First-principles data

ScAlN2 (space group Pna21), -0.75% biaxial strain in the (100) plane | GGA-PBEsol (remark: without LO-TO splitting) | maximum zone-center phonon frequency (no LO-TO splitting): 739 cm-1
MoSSe, sheet | GGA-PBE | computed minimum vertical band gap: 1.514 eV
high quartz (SiO₂), ε_biax = -1.2% in the (0001) plane | GGA-PBEsol | E(ε) − E(0): 1.750 meV/atom | average in-plane normal stress (+ tensile, − compressive): -1.690 GPa
SnPdRhTi (space group F4̄3m), at p = 15 GPa | rev-vdW-DF2 | density of states within about 0.2 eV of the Fermi energy: 0.833 states/eV per atom | avg. Fermi velocity vF: 2.594 10⁵ m/s
B2 YZn (space group Pm-3m) | GGA-PBE | density of states within about 0.2 eV of the Fermi energy: 1.128 states/eV per atom | avg. Fermi velocity vF: 3.045 10⁵ m/s | intraband plasma frequency ωp (isotropic average): 4.152 eV | product of resistivity and electron mean free path, averaged over directions: 10.75 10⁻¹⁶ Ω m²
TiGe (space group R3̄m) | GGA-PBE | density of states within about 0.2 eV of the Fermi energy: 0.939 states/eV per atom | avg. Fermi velocity vF: 3.606 10⁵ m/s
Zn₃CaO₄ (space group Amm2), ε_biax = -2% in the (010) plane | mBJ | harmonic average of the effective mass of holes over crystal directions: 1.226 m_0
NbTaAg₂O₆ (space group R3̄) | LDA | computed minimum vertical band gap: 1.393 eV
Mg₇SeTe₆ (space group R3̄m) | PET-OMat-S+D3(BJ) (machine-learned potential) | volume per atom: 25 Å³/atom
CoFe (space group Pm-3m) | GGA-PBEsol | E_f: 0.0 eV/atom
SnSi₃Ge₄ (space group Amm2) | r²SCAN | computed minimum vertical band gap: 0.348 eV
wurtzite MgO | MACE-MPA-0 (machine-learned potential) | stiffness matrix element C44: 55.73 GPa | Poisson's ratio νH in the Hill approximation: 0.318 | polycrystalline longitudinal sound velocity: 8.222 km/s | polycrystalline transverse sound velocity: 4.249 km/s | elastic Debye temperature θD: 616.7 K [expt.: MgO (Fm-3m): Debye temperature 945 K (300 K, from elastic constants); MgO (rock salt, Fm-3m): Poisson's ratio 0.18 (293 K), longitudinal speed of sound 9.7 km/s (polycrystal), transverse speed of sound 6.051 km/s (298 K, Hill average of single-crystal elastic constants, ultrasonic pulse)]
TaAlPb₂O₆ (space group P4/mmm), ε_biax = -1% in the (001) plane | r²SCAN | volume per atom: 12 Å³/atom
NbP (space group P-6m2) | GGA-PBE | bulk modulus: 185 GPa [expt.: NbP (I41md): bulk modulus 207 GPa (synchrotron XRD in a diamond anvil cell)]
Ir | rev-vdW-DF2 | stiffness matrix element C44: 274.9 GPa [expt.: C44 270 GPa (0 K)]
GeSi₂N₄ (space group R3m) | GGA-PBEsol | volume per atom: 9 Å³/atom